Task: estimate the PET-OMAD-S (machine-learned potential) result for KMgBi (P4/nmm) (sheared by +0.75% between the [100] and [001] axes).
Answer: E_strained − E_unstrained 0.051 meV atom⁻¹ and shear stress τ 0.069 GPa

Q: What does mBJ give for InGa₂BN₄ (P3m1)?
A: The calculated direct band gap is 1.762 eV.

Task: estimate the PBE0@PBE result for strontium oxide (P6₃/mmc) (hexagonal wurtzite as starting point).
Answer: calculated direct band gap 4.908 eV
In the lab, SrO (NaCl structure, Fm-3m) shows a smallest direct gap of 5.79 eV (2 K, at X).

Task: estimate the LAK result for Ba₂ZrNbO₆ (Fm3̄m) (remark: doubtful: it includes the strain energy of another functional's geometry).
Answer: formation energy per atom -3.36 eV atom⁻¹

Task: estimate the DFT (r2SCAN) result for SnSi2Ge3 (Cm).
Answer: formation energy per atom 0.06 eV atom⁻¹

Q: What does DFT-PBEsol give for AlPN₂ (R3m)?
A: The formation energy per atom is -0.36 eV atom⁻¹.

Q: What does LAK give for ordered Mg₀.₈Zn₀.₂O (R3̄m)?
A: The calculated band gap is 4.46 eV.

Q: What does vdW-DF-cx give for ordered Sn₀.₂₅Ge₀.₅Si₀.₂₅O₂ (Cmm2) (remark: doubtful: it includes the strain energy of another functional's geometry)?
A: The formation energy per atom is -1.86 eV atom⁻¹.

Task: estimate the rev-vdW-DF2 result for Sn₇ZnO₈ (Cm) (under uniaxial strain of +2% in the [100] direction).
Answer: unit-cell parameter a 5.327 Å, cell length b 4.446 Å, unit-cell edge length c 23.44 Å, mass per unit volume 6.159 g/cc, avg. NN distance rNN 2.139 Å and minimum first-shell distance around Sn 2.144 Å

Q: What does CHGNet 0.3.0+D3(BJ) (machine-learned potential) give for antimony(III) telluride (R3̄m) (remark: without LO-TO splitting)?
A: The maximum zone-center phonon frequency (no LO-TO splitting) is 124 cm^-1.
When Sb2Te3 (R-3m) is measured, the highest zone-centre phonon is 165 cm⁻¹ (rhombohedral, Raman spectroscopy).

Q: What does PBE+D3(BJ) give for ordered W₀.₅Mo₀.₅Se₂ (Pmmn) (+1% axial strain along [010] at fixed cross-section)?
A: The lowest zone-center optical phonon frequency (negative if imaginary) is 25.91 cm^-1.

Q: What does GLLB-SC give for hexagonal zinc selenide?
A: The directional harmonic mean hole mass ⟨1/mh*⟩⁻¹ is 0.288 m_0.
In experiments on ZnSe (zincblende, F-43m), the hole mass is 0.6 m_e (300 K).

Task: estimate the DFT (LDA) result for titanium diselenide (P3̄m1) (constrained to the SnSe₂ lattice).
Answer: average vF 2.095 10⁵ m/s

Q: What does SevenNet-l3i5 (machine-learned potential) give for NaMgSb (P4/nmm) (-2.4% biaxial strain in the (001) plane)?
A: The E_strained − E_unstrained is 5.163 meV atom⁻¹ and the average in-plane normal stress (+ tensile, − compressive) is -1.287 GPa.

Task: estimate the DFT-PBEsol result for RbMnSb (P4/nmm) (constrained to the CsMnSb lattice).
Answer: calculated band gap 0.56 eV

Task: estimate the DFT (r2SCAN) result for K2TaNbO6 (P4mm).
Answer: volume per atom 12.8 Å3/atom

Task: estimate the SevenNet-l3i5 (machine-learned potential) result for TaNb₂AsO₁₀ (P4mm).
Answer: volume per atom 18.1 Å3/atom

Q: What does DFT (LDA) give for ordered In₀.₇₅Ga₀.₂₅Te₀.₂₅Se₀.₇₅ (Cm) (under uniaxial strain of -1% in the [001] direction)?
A: The calculated direct band gap is 0.255 eV.

Task: estimate the DFT-PBE result for Ta2Si (I4/mcm) (+1.5% biaxial strain in the (001) plane, other dimensions held).
Answer: calculated band gap 0.00 eV
In the lab, unstrained Ta2Si (I4/mcm) shows a band gap of 0 eV (metallic, no gap).

Q: What does DFT-PBEsol give for K2NiF4-type potassium tetrafluorocobaltate(II) (I4/mmm)?
A: The calculated band gap is 0.00 eV.

Q: What does DFT-PBEsol give for ordered Hf₀.₅Zr₀.₅O₂ (P4̄m2) (under uniaxial strain of +1.2% in the [001] direction)?
A: The static dielectric constant ε0 is 63.0.
In the lab, Hf0.5Zr0.5O2 (alloy) shows a static permittivity of 61 (10 nm film, 1 kHz, zero bias, oxygen-deficient (0.1 s ozone dose), mixed orthorhombic/tetragonal, small-signal capacitance).

Task: estimate the SevenNet-0+D3(BJ) (machine-learned potential) result for MgZr₂O₅ (Cmcm).
Answer: Hill shear modulus 53.83 GPa, isotropic Young's modulus in the Voigt–Reuss–Hill (VRH) scheme 143.2 GPa, isotropic Poisson ratio (VRH) 0.331, longitudinal sound speed in the polycrystalline material 6.994 km s⁻¹, shear sound speed (polycrystalline) 3.518 km s⁻¹ and θD from elastic constants 491.0 K

Task: estimate the DFT (r2SCAN) result for HfTiVN3 (P3m1) (+0.8% biaxial strain in the (10-10) plane).
Answer: volume per atom 10.1 Å3/atom

Q: What does DFT-PBE give for TaVTe₈ (P422) (under biaxial strain of +1.2% in the (110) plane)?
A: The volume per atom is 30.4 Å3/atom.

Task: estimate the HSE06@PBE result for cubic SrF2 (Fm-3m) (+0.8% biaxial strain in the (110) plane).
Answer: calculated direct band gap 9.118 eV

Q: What does DFT-PBE give for Sr₃Co₄Si₄ (I4̄3m)?
A: The largest atomic spin magnetic moment is 0.000 μB.

Q: What does DFT-PBE give for AlSn (R3̄m)?
A: The formation energy per atom is 0.20 eV atom⁻¹.

Task: estimate the DFT (r2SCAN) result for KMn₂F₅ (Imma).
Answer: calculated k-mesh bandgap (can be wider than the actual bandgap, values under 0.1 eV given as 0) 1.07 eV

Task: estimate the DFT-PBE result for YAlN₂ (R3m) (remark: without LO-TO splitting).
Answer: maximum zone-center phonon frequency (no LO-TO splitting) 688 cm^-1

Task: estimate the GLLB-SC result for Ga2O3 (P3121).
Answer: me* 0.37 m_0
When Ga2O3 (β, C2/m) is measured, the electron mass is 0.284 m_e (single crystal, 300 K, isotropic, no detectable anisotropy, n-type, optical Hall effect).

Task: estimate the DFT-PBEsol result for Sc₂AlN₃ (P3̄m1).
Answer: static dielectric constant ε0 37.3

Q: What does DFT-PBE give for manganese antimonide (P6₃/mmc)?
A: The near-Fermi-level density of states (DOS, window half-width ≈ 0.2 eV) is 0.621 states/eV per atom, the average vF is 3.692 10⁵ m/s, the spin polarization near EF is -18.53 % and the largest atomic spin magnetic moment is 3.155 μB.
When MnSb (P63/mmc) is measured, the ordered moment is 3.3 μB (powder, for Mn, 293 K, form factor extrapolated to H = 0, neutron diffraction).